Computed values

orthorhombic Ni₃Sb(100), thickness t = 4.2 Å
functional: DFT-PBEsol
mean distance to the nearest neighbour: 2.495 Å
distance between the film's outermost nuclei: 2.487 Å
shortest distance between two atoms: 2.457 Å

ZnMnTe₂ (R3m, rhombohedral), neutral vacant Te site (Va_Te) (next to 3 Mn and 1 Zn), 28-atom supercell
functional: HSEsol
remark: not the ground state
largest spin moment on one atom: 4.534 μB

MgSiP₂(010) (Pna2₁, orthorhombic), thickness t = 4.0 Å
functional: DFT-PBE
mean distance to the nearest neighbour: 2.243 Å
distance between the film's outermost nuclei: 2.971 Å
shortest distance between two atoms: 2.134 Å

ordered AlAs₀.₇₅P₀.₂₅ (P4̄3m, cubic), neutral vacant Al site (Va_Al), relative to the pure elements, supercell of 32 atoms
functional: DFT-PBE
remark: doubtful: it includes the strain energy of another functional's geometry
formation energy: 4.24 eV

θ-TaN(112̄0) (P6̄m2, hexagonal), thickness t = 7.4 Å
functional: r²SCAN+SOC
remark: doubtful: it includes the strain energy of another functional's geometry
surface energy: 3.43 J/m²

BiSb₃S₂Te₄ (Cm, monoclinic), In-for-Sb substitution (In_Sb) (site 3 of 3), substituted fraction x = 1/9
functional: SevenNet-0 (machine-learned potential)
remark: doubtful: it includes the strain energy of another functional's geometry
substitution energy: -0.81 eV

ZnSiN2 (P3m1), (11-20) surface, 6.1 Å film
functional: PET-OMat-S (machine-learned potential)
surface energy: 1.03 J/m²

hcp Co(101̄0), thickness t = 12.8 Å
functional: LDA (VWN)
density of states within about 0.2 eV of the Fermi level: 0.906 states/eV per atom
spin polarisation near the Fermi level: -61.37 %
largest spin moment on one atom: 1.786 μB

ordered Ga₀.₂₅Al₀.₇₅P (P1, triclinic), neutral antisite Ga on the P sublattice (Ga_P) (site 2 of 4), relative to the pure elements, supercell of 32 atoms
functional: DFT-PBEsol
remark: doubtful: it relaxed to a cell whose proportions differ from the given one's by over 8%
formation energy: 3.47 eV

CdO, film with its surfaces parallel to the (001) planes, approx. thickness 12 Å, Fe instead of the outermost Cd
functional: revPBE
density of states within about 0.2 eV of the Fermi level: 0.836 states/eV per atom
spin polarisation near the Fermi level: -95.45 %
largest spin moment on one atom: 3.544 μB

ordered InSe₀.₅S₀.₅, Sb-for-S substitution (Sb_S) in a sheet, 25% Sb doping
functional: DFT-PBEsol
height between the outermost atoms: 5.568 Å
mean distance from the doped site to its 3 nearest neighbours: 2.746 Å
change in area per atom: 5.535 %

VTaN₂(100) (Imm2, orthorhombic), thickness t = 8.5 Å
functional: DFT (LDA)
calculated band gap: 0.00 eV

FeCo(110) (Pm3̄m, cubic), thickness t = 11.9 Å
functional: DFT (LDA)
net magnetic moment: 2.20 μB per atom

PtHfSe₃Te (Pm, monoclinic)
functional: PBE+D3(BJ)
density of states within about 0.4 eV of the Fermi level: 0.195 states/eV per atom

Ga8Se7S (Cm), sheet, 2 layers
functional: PBE+D3(BJ)
remark: doubtful
ionization potential: 5.46 eV

MoTaSe₃Te (P3m1, trigonal), P-for-Te substitution (P_Te), substituted fraction x = 1/4
functional: rev-vdW-DF2
substitution energy: 0.21 eV

WS₂, freestanding sheet
functional: DFT-PBEsol
electron affinity: 3.92 eV

NiNbSi(110) (F4̄3m, cubic), thickness t = 9.8 Å
functional: MACE-MPA-0 (machine-learned potential)
surface energy: 2.08 J/m²

alpha-quartz SiO₂(0001) (P3₁21, trigonal), thickness t = 11.0 Å
functional: PBE0@PBE
calculated band gap: 6.32 eV
experimental value: bulk SiO2 (quartz, P3121): band gap = 9.0 eV (approximate)

AlAs
functional: GFN1-xTB (tight binding)
shear modulus (Hill average): 27.50 GPa
Young's modulus (Hill average): 72.71 GPa
elastic constant C11: 90.77 GPa
elastic constant C12: 56.61 GPa
elastic constant C44: 37.85 GPa
Poisson's ratio (Hill average): 0.322
experimental value: shear modulus = 42.4 GPa, Young's modulus = 116 GPa, C11 = 119.9 GPa (zincblende), C12 = 57.2 GPa (zinc blende, 300 K), C44 = 59.4 GPa (cubic, 298 K), Poisson's ratio = 0.3 (zincblende)

Ni
functional: DFT-PBEsol
largest spin moment on one atom: 0.674 μB
experimental value: ordered moment = 0.62 μB (for Ni, neutron scattering)

CoCu (P-6m2), (11-20) surface, 5.0 Å film
functional: DFT-PBE
mean distance to the nearest neighbour: 2.392 Å
distance between the film's outermost nuclei: 3.713 Å
shortest distance between two atoms: 2.340 Å

ordered Ge₀.₅Si₂.₅N₄ (I4̄, tetragonal), neutral antisite Ge on the Si sublattice (Ge_Si) (site 1 of 2), 28-atom supercell
functional: WC
calculated widest gap near the Fermi level: 3.446 eV
calculated gap between filled and empty levels: 3.446 eV

ordered GaP₀.₆As₀.₄ (Cm, monoclinic), neutral vacant As site (Va_As) (site 1 of 2), 30-atom supercell
functional: PBEsol+D3(BJ)
remark: doubtful
net spin moment of the cell: 0.000 μB
largest spin moment on one atom: 0.000 μB